Compound; Symmetry; System; Functional; Average volume per atom [Å³ per atom]; experimental value
CrAs; Pnma, no. 62; -0.8% biaxial strain parallel to (100); PBE; 16; unstrained CrAs (Pnma): volume 15.57 Å³/atom (diffraction)
Li4ScNbN4; P2/m, no. 10; uniaxial strain ∥ [100]: -3%; PET-MAD-S 1.6 (machine-learned potential); 9; -